Computed values

In the lab, unstrained AlAs (zinc blende, F-43m) shows a highest zone-centre phonon of 363 cm⁻¹ (Raman). At the r²SCAN level, AlAs (uniaxial [110] strain of +1.5%) (remark: without LO-TO splitting) shows an ω_max(Γ) of 357 cm-1.
According to r²SCAN, orthorhombic Ga4PAsSb2 in Pmm2 (uniaxial [010] strain of +1.5%) (remark: without LO-TO splitting) has an ω_max(Γ) of 324 cm-1.
At the optB86b-vdW level, In5P4Sb in R3m shows a theoretical bandgap of 0.0 eV.
At the r²SCAN level, KBr3 in P-1 shows a ΔH_f of -1.1 eV per atom.
According to optB86b-vdW, rhombohedral ScGa5InSb7 in R3m (remark: doubtful: it includes the strain energy of another functional's geometry) has a ΔH_f of -0.1 eV per atom.
At the GGA-PBEsol level, rhombohedral Zn2CdMg2Se5 in R3m shows a ΔH_f of -0.8 eV per atom.
According to r²SCAN, Mn7Al2 in P-3m1 (remark: doubtful) has a minimum optical phonon frequency ω_min at the Γ point (imaginary modes negative) of -205.3 cm-1.
At the HSE level, monoclinic BeCsBrCl2 in Cc (uniaxial [100] strain of -2.4%) shows a theoretical bandgap of 6.4 eV.